DFT results

LaIr2Zn2 (I4/mmm) was studied in LDA (remark: doubtful: it includes the strain energy of another functional's geometry), where its energy of formation equals -0.33 eV per atom. triclinic Zn6Se2TeS3 (P1, #1) was studied in PBEsol+D3(BJ) (remark: doubtful: it includes the strain energy of another functional's geometry), where its energy of formation equals -0.56 eV per atom. Within HSE06+D3(BJ), tetragonal Zr4Te3Se (I4mm, #107) is found to have an energy of formation of -1.21 eV per atom. Within HSE06, orthorhombic CoVO3 (Cmcm, #63) is found to have an energy of formation of -2.24 eV per atom. Within r2SCAN, CsHgInBr6 (P312) is found to have an energy of formation of -1.22 eV per atom. cubic Ir3Rh (Pm-3m, #221) was studied in HSE06, where its energy of formation equals 0.00 eV per atom. hexagonal BaLiSn (P6_3/mmc, #194) was studied in PBEsol, where its energy of formation equals -0.48 eV per atom. tetragonal WRuNi2 (I-4m2, #119) was studied in LDA (remark: doubtful: it includes the strain energy of another functional's geometry), where its energy of formation equals -0.05 eV per atom. Within AM05, tetragonal BaPtIn5 (P4/mmm, #123) is found to have an energy of formation of -0.39 eV per atom. Within RPA@r2SCAN, tetragonal Nb3Rh (P4/mmm, #123) is found to have an energy of formation of -0.24 eV per atom. Within HSE06, monoclinic MoAl7 (P2/m, #10) (remark: doubtful: it includes the strain energy of another functional's geometry) is found to have an energy of formation of -0.06 eV per atom. tetragonal CaPdTe (I4_1md, #109) was studied in N12, where its energy of formation equals -0.91 eV per atom. paraelectric BaAl2O4 was studied in r2SCAN, where its energy of formation equals -3.32 eV per atom. When BaAl2O4 (P63) is measured, the formation enthalpy is -2324 kJ/mol (298 K, Kubaschewski's thermochemical tables). hexagonal RbPdH3 (P6_3/mmc, #194) was studied in HSE06, where its energy of formation equals -0.23 eV per atom. orthorhombic Hf2SeS (Imma, #74) was studied in HSE06, where its energy of formation equals -1.28 eV per atom. Within HSE06, tetragonal VPdAl2 (P4/mmm, #123) is found to have an energy of formation of -0.58 eV per atom.